DFT results

1. Bi<sub>2</sub>In<sub>3</sub>P (P4/mmm, no. 123): HSE06 formation energy 0.16 eV atom⁻¹
2. BiIn<sub>2</sub>S<sub>4</sub> (Imma, no. 74), uniaxial strain ε = +1.5% along [010]: r²SCAN elastic strain energy 0.595 meV per atom, σ<sub>uniaxial</sub> (tensile > 0) 0.360 GPa
3. Sc5AsTe4 (Immm): HSE06 atomic volume 24.1 Å^3/atom
4. Nb<sub>2</sub>Se<sub>6</sub>Zn (C2/m, no. 12): r²SCAN+rVV10 atomic volume 22.7 Å^3/atom
5. AsTeU (P4/nmm, no. 129): MS0 net magnetic moment μ 0.83 μB per atom [expt.: AsTeU (I4/mmm): saturation moment per atom 0.43 μB (magnetization)]
6. N<sub>8</sub>Si<sub>5</sub>Sn (Pm, no. 6): PET-OMat-S (machine-learned potential) lowest zone-centre optic mode frequency (negative when imaginary) 107.0 cm-1
7. F<sub>2</sub>GeO<sub>6</sub>P<sub>2</sub> (P-3, no. 147), using the TiP<sub>2</sub>O<sub>6</sub>F<sub>2</sub> cell parameters: mBEEF (remark: doubtful) m<sub>h</sub>* (harmonic average over directions) 3.044 mₑ
8. Co5RuCu (I4mm): PBEsol DOS within ~0.2 eV of E<sub>F</sub> 1.113 states/eV per atom, spin polarisation in the vicinity of the Fermi level -40.99 %, largest single-site spin moment (m<sub>max</sub>) 1.707 Bohr magnetons